Computed values

- CGe$_{4}$Si (#156), uniaxially strained by +0.75% along [1$\bar{1}$00]: r2SCAN+SOC average DOS within approximately ±0.2 eV of the Fermi level 0.071 states/eV per atom, E(ε) − E(0) 0.445 meV/atom, axial stress under uniaxial loading (tensile positive) 1.051 GPa
- KTl2InF4 (Pm): mBJ hole conductivity effective mass (directional harmonic mean) 1.918 mₑ
- Sr2AuIn3 (Cm): r2SCAN meta-GGA room-temperature resistivity 45.2 μΩ·cm
- AlCuGa$_{4}$Te$_{8}$ (#111): DFT-LDA enthalpy of formation -0.29 eV atom⁻¹
- Ta2VCN2 (Pm): PET-OMAD-S (machine-learned potential) (remark: without LO-TO splitting) highest phonon wavenumber at q = 0 (without LO–TO splitting) 747 cm^-1
- Co$_{2}$MnSn (#225): r2SCAN meta-GGA cell parameter a 5.952 Å, density 9.185 g/cm3, nearest-neighbor distance averaged over all atoms 2.577 Å; vs experiment: a = 6 Å (L2_1 full Heusler)
- LiCuGa2SeS3 (Cm): r2SCAN+D3(BJ)-ATM alloy formation enthalpy from the I$\bar{4}$2m parent compounds LiCuGa$_{2}$Se$_{4}$ and LiCuGa$_{2}$S$_{4}$ 3.462 meV/atom
- HfO$_{4}$V$_{2}$ (#74): r2SCAN meta-GGA enthalpy of formation -2.86 eV atom⁻¹
- GaNSr (#129): optB88-vdW average DOS within approximately ±0.2 eV of the Fermi level 0.165 states/eV per atom, Hill-averaged shear modulus G$_{H}$ 39.68 GPa, Young's modulus (Voigt–Reuss–Hill average) 97.71 GPa, C$_{11}$ 107.3 GPa, C$_{12}$ 26.07 GPa, C$_{13}$ 27.35 GPa
- LuO$_{8}$Si$_{2}$Ta (#82), keeping the LaSi$_{2}$TaO$_{8}$ lattice: r2SCAN meta-GGA nearest-neighbor distance averaged over all atoms 1.753 Å, ⟨d$_{NN}$⟩ (Lu site, 8-fold coordination) 2.369 Å
- HfPd3 (Pm-3m): HSE06 hybrid DFT lowest optical-branch frequency at the BZ center (negative for an imaginary mode) 104.5 cm^-1
- KNa$_{2}$O$_{3}$PS (#8), -1% equibiaxial strain in (001): DFT (PBEsol) lowest optical-branch frequency at the BZ center (negative for an imaginary mode) 85.28 cm^-1, mean high-frequency relative permittivity 2.825, directionally averaged long-wavelength refractive index 1.681
- Ge$_{4}$PbSeTe$_{4}$ (#139): r2SCAN meta-GGA hole conductivity effective mass (directional harmonic mean) 0.045 mₑ
- LaRhSn$_{3}$ (#107): PET-OMAD-S (machine-learned potential) (remark: without LO-TO splitting) highest phonon wavenumber at q = 0 (without LO–TO splitting) 235 cm^-1
- AlGa$_{2}$N$_{4}$Sc (#25): DFT (PBEsol) (remark: without LO-TO splitting) highest phonon wavenumber at q = 0 (without LO–TO splitting) 716 cm^-1
- Nb2VC3 (P-3m1): HSE06 hybrid DFT (remark: without LO-TO splitting) highest phonon wavenumber at q = 0 (without LO–TO splitting) 660 cm^-1